First-principles data

According to DFT (r2SCAN), the (110) surface of CoNiSi4 (I41/amd) (5.7 Å film) (remark: doubtful: it includes the strain energy of another functional's geometry) has a γ_surf of 1.82 J m-2.

According to DFT (PBEsol), a neutral interstitial H atom in ScAlN2 (R-3m, #166) (28 atoms per supercell, pure elements as reference) has a formation energy E_f of 1.83 eV.

At the DFT (PBE) level, K4Ag2AsP (Amm2, #38) shows a density of 3.308 g/cm³, an average nearest-neighbor distance ⟨d_NN⟩ of 2.945 Å, a unit cell dimension a of 6.099 Å, a lattice parameter b of 10.04 Å, a cell length c of 7.841 Å and an average distance d_avg from As to the 2 nearest atoms of 2.564 Å.

At the PBE+D4 level, Cu2NI(1 0 0) (C2, #5) (4.7 Å thin film) shows a γ_surf of 0.58 J m-2.

At the HSE06@PBE level, an atomically thin sheet of W2Se3Te (C2/m, #12) (1 monolayer) shows a theoretical bandgap energy of 1.99 eV.

At the DFT (PBEsol) level, A-gadolinium sesquioxide(0001) (5.8 Å thin film) shows a largest local spin magnetic moment μ_spin of 6.776 Bohr magnetons.

According to rVV10, a La-on-Y substitution in YBr (yttrium monobromide) (P-3m1, #164) (5.56% La substitution) has a near-Fermi-level density of states (DOS, window half-width ≈ 0.4 eV) of 0.977 states/eV per atom.

According to PBE0@PBE, the (0 1 0) surface plane of GeSe2 (germanium(IV) selenide) (Fdd2, #43) (21.3 Å thin film) has a theoretical bandgap energy of 3.08 eV. Measurements on bulk GeSe2 (P21/c) find a band gap of 2.74 eV (at an unstated temperature).

According to DFT (PBEsol), PdNi5Al6 (C2/m, #12) has a unit cell dimension a of 8.211 Å, a lattice parameter b of 5.783 Å, a cell length c of 6.469 Å, a density of 6.397 g/cm³, an average nearest-neighbor distance ⟨d_NN⟩ of 2.480 Å and a β angle of the conventional unit cell of 108.3 °.

According to MACE-MPA-0+D3(BJ) (machine-learned potential), ScCu2InO4 (C2/m, #12) has an arithmetic mean of the Voigt and Reuss shear moduli of 35.99 GPa, a Young's modulus (Voigt–Reuss–Hill average) of 98.83 GPa, a Hill-averaged Poisson ratio of 0.373, a polycrystalline longitudinal elastic wave velocity v_l of 5.718 km s⁻¹, an aggregate shear-wave velocity V_S of 2.575 km s⁻¹ and an elastic-constant Debye temperature T_D of 363.9 K.

At the DFT (PBE) level, a slab model of the (010) surface of Ba2GeSi (~8 Å thick, indexed on the ordered crystal's axes, outermost Si replaced by Sb) shows a work function Φ of 3.17 eV.

According to DFT (PBEsol), neutral Ge on the Si site (next to 2 Ge and 2 Si) in GeSi2 (C2/m, #12) (Ge-rich limit, 36-atom supercell under -3% (001) biaxial strain ({311} of the parent cubic lattice)) has a formation energy E_f of 0.13 eV.

At the DFT (r2SCAN) level, orthorhombic ruthenium diboride(1 0 0) (11.4 Å thin film) shows a theoretical bandgap energy of 0.00 eV. In experiments on bulk RuB2 (orthorhombic layered, puckered boron honeycomb, Pmmn), the band gap is 0 eV (metallic, no gap).

According to DFT (PBE), a slab model of the (100) surface of PdSn (approximately 9 Å thick, with Ge on the outermost Sn sites) has a work function Φ of 4.48 eV.

According to HSE06@PBE, TaNbAs2O10 (Pmc21, #26) has a theoretical bandgap energy of 4.65 eV.

According to rev-vdW-DF2, an O-on-N substitution (next to 3 Sb) in SbBN2 (P-3m1, #164) (site fraction 1/16) has a theoretical gap between the highest occupied and lowest unoccupied levels of 0.000 eV.